Simulation summary

Calculations on Na4MnFeCl8 (space group P2/m) with MACE-MPA-0 (machine-learned potential) yield a Hill shear modulus of 9.36 GPa, an E_VRH of 24.41 GPa and a Poisson's ratio (Hill) of 0.304.
Calculations on Mo3SiC4 (space group P-43m, no. 215) with PET-OMat-S (machine-learned potential) yield a Hill shear modulus of 44.19 GPa, an E_VRH of 124.2 GPa, a highest Γ-point phonon frequency of the simulation cell of 687.4 1/cm, an energy relative to the composition-weighted average of SiC and MoC in their F-43m forms of 186.3 meV per atom, a Poisson's ratio (Hill) of 0.405 and a longitudinal sound velocity v_l (polycrystalline) of 6.715 km s⁻¹.
With PET-OMat-S (machine-learned potential), we obtain for ScIn2GaAl2N6 (space group Cm, no. 8) a Hill shear modulus of 68.83 GPa, an E_VRH of 178.8 GPa, a highest Γ-point phonon frequency of the simulation cell of 686.2 1/cm, an energy relative to the composition-weighted average of ScGa3Al2N6 and ScIn3Al2N6 in their Cm forms of 1.294 meV per atom, a Poisson's ratio (Hill) of 0.299 and a longitudinal sound velocity v_l (polycrystalline) of 6.876 km s⁻¹.
With SevenNet-l3i5 (machine-learned potential), we obtain for RhCo (space group P-6m2, no. 187) a Hill shear modulus of 73.86 GPa, an E_VRH of 195.5 GPa, an elastic constant C11 of 269.1 GPa, an elastic constant C12 of 136.1 GPa, an elastic constant C13 of 123.3 GPa and an elastic constant C33 of 366.5 GPa.
Calculations on Zr2NbMoC4 (space group C2/m, no. 12) with MACE-MPA-0 (machine-learned potential) yield a Hill shear modulus of 177.5 GPa and an E_VRH of 447.9 GPa.
With r²SCAN+rVV10, we obtain for BaScO2F (space group P4/mmm) a Hill shear modulus of 82.23 GPa, an E_VRH of 204.7 GPa, an elastic constant C11 of 263.3 GPa, an elastic constant C12 of 89.99 GPa, an elastic constant C13 of 59.25 GPa and an elastic constant C33 of 259.6 GPa.
With DFT (PBE), we obtain for CuAu-ordered AlInAs2 (space group P-4m2) a Hill shear modulus of 31.73 GPa, an E_VRH of 80.43 GPa, an energy relative to the composition-weighted average of InAs and AlAs in their F-43m forms of 15.83 meV per atom, a Poisson's ratio (Hill) of 0.268, a longitudinal sound velocity v_l (polycrystalline) of 4.663 km s⁻¹ and a polycrystalline transverse sound velocity of 2.627 km s⁻¹.
Calculations on Sb4SeTe5 (space group C2/m, no. 12) with DFT (PBEsol) yield a Hill shear modulus of 23.50 GPa, an E_VRH of 58.28 GPa, a Poisson's ratio (Hill) of 0.240, a longitudinal sound velocity v_l (polycrystalline) of 3.243 km s⁻¹, a polycrystalline transverse sound velocity of 1.897 km s⁻¹ and a Debye temperature (elastic) of 200.2 K.
With PET-OMat-S (machine-learned potential), we obtain for Ga4Al2As5N (space group Pm) a Hill shear modulus of 40.85 GPa, an E_VRH of 102.4 GPa, a highest Γ-point phonon frequency of the simulation cell of 595.3 1/cm, an energy relative to the composition-weighted average of Ga2AlN3 and Ga2AlAs3 in their Pm forms of 108.4 meV per atom, a Poisson's ratio (Hill) of 0.253 and a H_V (empirical estimate) of 6.168 GPa.
Calculations on MnFe2Ni (space group P4/mmm, no. 123) with PET-OMat-S (machine-learned potential) yield a Hill shear modulus of 85.37 GPa, an E_VRH of 212.6 GPa, an elastic constant C11 of 295.1 GPa, an elastic constant C12 of 4.60 GPa, an elastic constant C13 of 114.3 GPa and an elastic constant C33 of 195.7 GPa.
Calculations on CoCu (space group P-6m2, no. 187) with MEAM (force field) yield a Hill shear modulus of 63.60 GPa, an E_VRH of 172.3 GPa, an elastic constant C11 of 297.4 GPa, an elastic constant C12 of 152.3 GPa, an elastic constant C13 of 146.6 GPa and an elastic constant C33 of 287.8 GPa.
Calculations on MgGeN2 (space group P3m1) with PET-MAD-S 1.6 (machine-learned potential) yield a Hill shear modulus of 83.71 GPa, an E_VRH of 208.6 GPa, an elastic constant C11 of 261.9 GPa, an elastic constant C12 of 90.49 GPa, an elastic constant C13 of 53.76 GPa and an elastic constant C33 of 311.1 GPa.
With PET-OMat-S+D3(BJ) (machine-learned potential), we obtain for CsYCdTe2Se (space group Cmcm, no. 63) a Hill shear modulus of 14.75 GPa, an E_VRH of 36.53 GPa, a highest Γ-point phonon frequency of the simulation cell of 186.9 1/cm, an energy relative to the composition-weighted average of CsYCdSe3 and CsYCdTe3 in their Cmcm forms of -1.396 meV per atom, a Poisson's ratio (Hill) of 0.238 and a longitudinal sound velocity v_l (polycrystalline) of 2.813 km s⁻¹.
Calculations on SnSiGe2 (space group P-4m2, no. 115) with GFN1-xTB (tight binding) yield a Hill shear modulus of 26.95 GPa, an E_VRH of 71.93 GPa, an energy relative to the composition-weighted average of SiGe and SnGe in their F-43m forms of -32.04 meV per atom, a Poisson's ratio (Hill) of 0.335, a longitudinal sound velocity v_l (polycrystalline) of 4.750 km s⁻¹ and a polycrystalline transverse sound velocity of 2.369 km s⁻¹.
Calculations on α-Sn (space group Fd-3m) with GFN1-xTB (tight binding) yield a Hill shear modulus of 17.68 GPa, an E_VRH of 48.21 GPa, an elastic constant C11 of 74.54 GPa, an elastic constant C12 of 50.99 GPa, an elastic constant C44 of 23.22 GPa and a Poisson's ratio (Hill) of 0.363. As measured, Sn (Fd-3m) has a C11 of 69 GPa (gray tin, 300 K), a C12 of 29 GPa (diamond) and a C44 of 36.2 GPa (gray tin, 300 K). As measured, Sn (I41/amd) has a shear modulus of 20 GPa and a Young's modulus of 50 GPa. As measured, Sn (beta (white tin), I41/amd) has a Poisson's ratio of 0.33.
With DFT (PBEsol), we obtain for InAlO3 (space group R3c, no. 161) a Hill shear modulus of 101.3 GPa, an E_VRH of 256.1 GPa, an elastic constant C11 of 374.9 GPa, an elastic constant C12 of 155.4 GPa, an elastic constant C13 of 92.21 GPa and an elastic constant C33 of 252.1 GPa.
Calculations on Cd5S2SeTe2 (space group R3m, no. 160) with Stillinger-Weber (force field) yield a Hill shear modulus of 26.68 GPa, an E_VRH of 67.83 GPa, an elastic constant C11 of 83.80 GPa, an elastic constant C12 of 30.72 GPa, an elastic constant C13 of 30.11 GPa and an elastic constant C33 of 95.94 GPa.
With MACE-MPA-0+D3(BJ) (machine-learned potential), we obtain for Hg2Al3InTe8 (space group C2, no. 5) a Hill shear modulus of 16.14 GPa, an E_VRH of 41.74 GPa, a highest Γ-point phonon frequency of the simulation cell of 316.0 1/cm and an energy relative to the composition-weighted average of HgAl2Te4 and HgIn2Te4 in their I-4 forms of 2.826 meV per atom.
Calculations on Ti3CrCN3 (space group Cm, no. 8) with PET-OMat-S (machine-learned potential) yield a Hill shear modulus of 156.0 GPa, an E_VRH of 388.8 GPa, a Poisson's ratio (Hill) of 0.246, a longitudinal sound velocity v_l (polycrystalline) of 9.223 km s⁻¹, a polycrystalline transverse sound velocity of 5.352 km s⁻¹ and a Debye temperature (elastic) of 834.5 K.
With PET-OMat-S (machine-learned potential), we obtain for CdSnP2 (space group P3m1, no. 156) a Hill shear modulus of 21.84 GPa, an E_VRH of 57.29 GPa, an elastic constant C11 of 80.47 GPa, an elastic constant C12 of 45.61 GPa, an elastic constant C13 of 26.30 GPa and an elastic constant C33 of 98.66 GPa.
Calculations on AlInGa4N6 (space group Cm, no. 8) with GFN1-xTB (tight binding) yield a Hill shear modulus of 45.77 GPa, an E_VRH of 118.3 GPa, a highest Γ-point phonon frequency of the simulation cell of 491.1 1/cm, an energy relative to the composition-weighted average of AlIn5N6 and AlGa5N6 in their P31m forms of -38.88 meV per atom, a Poisson's ratio (Hill) of 0.292 and a H_V (empirical estimate) of 6.911 GPa.
With PET-OMat-S+D3(BJ) (machine-learned potential), we obtain for spinel Y2MgS4 a Hill shear modulus of 23.91 GPa, an E_VRH of 63.97 GPa, an elastic constant C11 of 85.01 GPa, an elastic constant C12 of 55.99 GPa, an elastic constant C44 of 33.42 GPa and a Poisson's ratio (Hill) of 0.338.
Calculations on In5GaAl4As2Sb8 (space group C2) with PET-OMAD-S (machine-learned potential) yield a Hill shear modulus of 23.08 GPa, an E_VRH of 59.56 GPa, a highest Γ-point phonon frequency of the simulation cell of 319.4 1/cm, an energy relative to the composition-weighted average of Ga3Al2AsSb4 and In3Al2AsSb4 in their Imm2 forms of 3.013 meV per atom, a Poisson's ratio (Hill) of 0.290 and a H_V (empirical estimate) of 3.485 GPa.
With PET-OMat-S (machine-learned potential), we obtain for Sc3In2Ga3BAl3N12 (space group P3, no. 143) a Hill shear modulus of 75.44 GPa, an E_VRH of 195.4 GPa, a highest Γ-point phonon frequency of the simulation cell of 753.1 1/cm, an energy relative to the composition-weighted average of Sc3Ga5BAl3N12 and Sc3In5BAl3N12 in their P31m forms of -12.65 meV per atom, a Poisson's ratio (Hill) of 0.295 and a longitudinal sound velocity v_l (polycrystalline) of 7.408 km s⁻¹.
With PET-OMAD-S (machine-learned potential), we obtain for InGa3Sb4 (space group P-43m, no. 215) a Hill shear modulus of 25.13 GPa, an E_VRH of 64.13 GPa, an elastic constant C11 of 69.71 GPa, an elastic constant C12 of 36.72 GPa, an elastic constant C44 of 33.33 GPa and a highest Γ-point phonon frequency of the simulation cell of 206.6 1/cm.
With MACE-MPA-0 (machine-learned potential), we obtain for Pd16SbPI2 (space group I-4, no. 82) a Hill shear modulus of 21.46 GPa, an E_VRH of 60.44 GPa, a highest Γ-point phonon frequency of the simulation cell of 300.8 1/cm and an energy relative to the composition-weighted average of Pd8PI and Pd8SbI in their P-4 forms of 1.967 meV per atom.
Calculations on Ge4S2SeTe (space group Cm, no. 8) with DFT (PBEsol) yield a Hill shear modulus of 17.47 GPa, an E_VRH of 46.58 GPa, a Poisson's ratio (Hill) of 0.333, a longitudinal sound velocity v_l (polycrystalline) of 3.612 km s⁻¹ and a polycrystalline transverse sound velocity of 1.806 km s⁻¹.
Calculations on In6PNAs2Sb2 (space group P1, no. 1) with MACE-MPA-0 (machine-learned potential) yield a Hill shear modulus of 21.77 GPa, an E_VRH of 57.65 GPa, a highest Γ-point phonon frequency of the simulation cell of 398.2 1/cm, an energy relative to the composition-weighted average of In3PAsSb and In3NAsSb in their Cm forms of 5.280 meV per atom, a Poisson's ratio (Hill) of 0.324 and a H_V (empirical estimate) of 3.287 GPa.
Calculations on NaLiN2O6 (space group R-3) with DFT (PBEsol) yield a Hill shear modulus of 19.82 GPa, an E_VRH of 50.25 GPa, a highest Γ-point phonon frequency of the simulation cell of 1408 1/cm, an energy relative to the composition-weighted average of NaNO3 and LiNO3 in their R-3c forms of 1.148 meV per atom, a Poisson's ratio (Hill) of 0.268 and a longitudinal sound velocity v_l (polycrystalline) of 5.138 km s⁻¹.
With PET-MAD-S 1.6 (machine-learned potential), we obtain for Ge3Sn3P6N2 (space group P-6, no. 174) a Hill shear modulus of 27.73 GPa, an E_VRH of 69.24 GPa, an elastic constant C11 of 84.23 GPa, an elastic constant C12 of 23.84 GPa, an elastic constant C13 of 21.95 GPa and an elastic constant C33 of 111.0 GPa.
Calculations on zinc-blende GaAs (space group F-43m, no. 216) with DFT (PBEsol) yield a Hill shear modulus of 43.02 GPa, an E_VRH of 106.9 GPa, an elastic constant C11 of 108.9 GPa, an elastic constant C12 of 49.09 GPa, an elastic constant C44 of 54.90 GPa and a Poisson's ratio (Hill) of 0.242. In the lab, it shows a shear modulus of 46.6 GPa, a Young's modulus of 117 GPa, a C11 of 118.8 GPa (single crystal, 298 K, adiabatic), a C12 of 54 GPa (cubic, single crystal, 298 K, adiabatic), a C44 of 59.107 GPa (single crystal, 298 K) and a Poisson's ratio of 0.29 (sphalerite).
Calculations on MgCu2TiO4 (space group C2/m, no. 12) with DFT (PBE) yield a Hill shear modulus of 50.44 GPa and an E_VRH of 134.0 GPa.